Simulation summary

tetragonal TiSnO3
functional: r2SCAN
remark: without LO-TO splitting
highest zone-center phonon: 808 cm⁻¹
measured: TiSnO3 (R-3): highest zone-centre phonon 706 cm⁻¹ (powder, 300 K, Raman)

alpha-P3N5 (C2/c, No. 15)
functional: r2SCAN
remark: without LO-TO splitting
highest zone-center phonon: 1406 cm⁻¹

GdWO4Br (P-1, No. 2)
functional: r2SCAN
remark: without LO-TO splitting
highest zone-center phonon: 988 cm⁻¹

Sr2Cu2CoO2S2 (I4/mmm)
functional: r2SCAN
remark: without LO-TO splitting
highest zone-center phonon: 556 cm⁻¹